Simulation summary

formula; space group; system; method; remark; result; experiment
YNbSe₂Te₂; P-6m2; -; vdW-DF; -; calculated E_gap 0.0 eV; -
theta-Ga₂Cu; P4/mmm; -; DFT-PBE; -; atomic volume 17 Å³/atom; volume = 15.59 Å³/atom (diffraction)
SrAuAs; P6₃/mmc; (10-10) in-plane biaxial strain of +3%; DFT-PBE; "doubtful: the k-mesh, or the interpolation on it, may be too coarse; without LO-TO splitting"; ω_max(Γ) 142 cm^-1; -
ordered KBr₀.₅I₀.₅; P4/mmm; -; DFT (LDA); -; electron band mass 0.31 m_0; -
Ba2HfO4; I4/mmm; -3% uniaxial strain along [001], other dimensions held; HSE06@PBE; -; calculated E_gap 5.0 eV; -
ZrC; P63/mmc; started as P63/mmc; DFT-PBE; -; formation energy from the elements -0.8 eV/atom; ZrC (Fm-3m): formation enthalpy = -196.65 kJ/mol (298 K)
Nb₆InSi; Pm-3; -; MACE-MPA-0 (machine-learned potential); without LO-TO splitting; ω_max(Γ) 211 cm^-1; -
RuIr3O8; R-3; -2.4% biaxial strain in the (0001) plane, other dimensions held; AM05; doubtful; density of states within about 0.4 eV of the Fermi energy 0.551 states/eV per atom; -
rock-salt AlAs; Fm-3m; -; DFT-PBEsol; -; "ρ_calc 4.666 g/cc; average distance from each atom to its closest neighbor 2.627 angstrom; a 5.254 angstrom; mean bond length between the As site and its 6 nearest neighbours 2.627 angstrom"; AlAs (cubic, F-43m): density = 3.76 g/cm³ (300 K)
CoPdCu; P-3m1; -1.5% biaxial strain in the (0001) plane; DFT-PBEsol; -; "density of states within about 0.2 eV of the Fermi energy 0.895 states/eV per atom; spin polarisation near the Fermi level -59.45 %; maximum atom-resolved spin moment 1.825 Bohr magnetons; total energy per atom referenced to zero strain 7.715 meV/atom"; -
ordered K₁.₅Rb₁.₅Bi; P-6m2; -; MACE-MPA-0 (machine-learned potential); -; "G_VRH 3.49 GPa; polycrystalline Young's modulus (Hill) 9.38 GPa; single-crystal elastic constant C11 15.03 GPa; single-crystal elastic constant C12 10.99 GPa; single-crystal elastic constant C13 4.43 GPa; single-crystal elastic constant C33 21.16 GPa"; -
Ge2Bi2Te5; Cm; -1% biaxial strain in the (100) plane; DFT-PBEsol; -; atomic volume 32 Å³/atom; -